First-principles data

When silicon carbide [P3m1] is calculated with PET-OMat-S (machine-learned potential), the lowest optical phonon at the zone centre (negative if imaginary) is 165.7 cm⁻¹.
When SnSi2Ge3 [I-4m2] is calculated with SevenNet-l3i5 (machine-learned potential), the shear modulus (Hill average) is 28.08 GPa, the Young's modulus (Hill average) is 73.98 GPa, the elastic constant C11 is 110.5 GPa, the elastic constant C12 is 44.55 GPa, the elastic constant C13 is 50.47 GPa and the elastic constant C33 is 95.45 GPa.
When Ta<sub>4</sub>WN<sub>4</sub>Cl<sub>4</sub> [P3m1] is calculated with rev-vdW-DF2, the calculated band gap is 0.00 eV.
When VTaSi<sub>2</sub> [R-3m] is calculated with PBE, the volume is 15.9 Å³/atom.
When WMoPdSi3 [Amm2] is calculated with r2SCAN, the volume is 14.1 Å³/atom.
When In<sub>3</sub>AlN<sub>2</sub>P<sub>2</sub> [Cmm2] is calculated with PBEsol (remark: doubtful), the density of states within about 0.2 eV of the Fermi level is 0.066 states/eV per atom.
When Hg<sub>2</sub>Zn<sub>2</sub>TeSe<sub>3</sub> [Fmm2] (with the lattice vectors of Cd<sub>2</sub>Zn<sub>2</sub>TeSe<sub>3</sub>) is calculated with mBJ, the calculated band gap is 0.93 eV.
When MoSiC2 [P3m1] (+1.6% biaxial strain in the (0001) plane) is calculated with PBE, the density of states within about 0.2 eV of the Fermi level is 0.303 states/eV per atom, the mean Fermi velocity is 3.384 10⁵ m/s, the energy relative to the unstrained cell is 8.015 meV/atom and the mean in-plane stress, positive in tension is 6.577 GPa.
We ran TPSS on NbW [P2<sub>1</sub>/m] and found that its density of states within about 0.2 eV of the Fermi level is 0.671 states/eV per atom.
When HfTi<sub>2</sub>GeO<sub>8</sub> [Pmmm] is calculated with revTPSS (remark: doubtful: it includes the strain energy of another functional's geometry), the energy of formation is -2.75 eV/atom.
Measurements on unstrained CdCl2 (R-3m) find a band gap of 6.4 eV (single crystal, near-normal-incidence reflectance). When cadmium chloride [R-3m] (+4.5% equibiaxial strain in (0001)) is calculated with GW (G0W0@PBE), the calculated smallest direct gap is 4.954 eV.
When RbTlMg<sub>2</sub>F<sub>6</sub> [P4/mmm] is calculated with PET-MAD-S 1.6 (machine-learned potential), the lowest optical phonon at the zone centre (negative if imaginary) is 65.91 cm⁻¹.
We ran MACE-MPA-0 (machine-learned potential) on TiVO<sub>4</sub> [Cmmm] and found that its volume is 10.6 Å³/atom.
When Ta<sub>3</sub>VO<sub>10</sub> [Pm] is calculated with LDA, the volume is 12.9 Å³/atom.
When TaNbN<sub>2</sub> [Pmma] is calculated with PBEsol, the density of states within about 0.4 eV of the Fermi level is 0.183 states/eV per atom.
We ran LDA on Ti<sub>2</sub>Si<sub>3</sub>C<sub>5</sub> [P3m1] (-0.5% [0001] uniaxial strain) (remark: doubtful) and found that its mean electron mass is 0.90 m_e.
We ran PBE on B<sub>2</sub>AlSb<sub>3</sub> [Imm2] and found that its volume is 22.1 Å³/atom.
We ran HSEsol on a sheet of Hf2TiSnS8 (+1.5% uniaxial strain in its plane, at right angles to a shortest lattice vector, other dimensions held) (remark: doubtful: the step to a band edge, which was taken from another method's bands, may not hold here) and found that its calculated band gap is 1.41 eV.
When Rb6ClBr5 [C2/m] is calculated with SevenNet-l3i5 (machine-learned potential), the lowest optical phonon at the zone centre (negative if imaginary) is 24.72 cm⁻¹.
We ran MACE-MPA-0 (machine-learned potential) on NiAg2Zn [P4/mmm] and found that its volume is 15.2 Å³/atom.
When InGaN<sub>2</sub> [P3m1] (+1.5% [1-100] uniaxial strain) is calculated with LDA (remark: without LO-TO splitting), the top optical phonon is 658 cm-1.
When a 2D form of magnesium iodide is calculated with PW91 (remark: without LO-TO splitting), the top optical phonon is 279 cm-1.
We ran SevenNet-l3i5 (machine-learned potential) on ScIn<sub>3</sub>O<sub>6</sub> [Cm] and found that its lowest optical phonon at the zone centre (negative if imaginary) is 36.84 cm⁻¹.
We ran PBE+D3(BJ) on AlB<sub>2</sub>As<sub>3</sub> [P-6m2] (external pressure of 6 GPa) and found that its volume is 15.9 Å³/atom.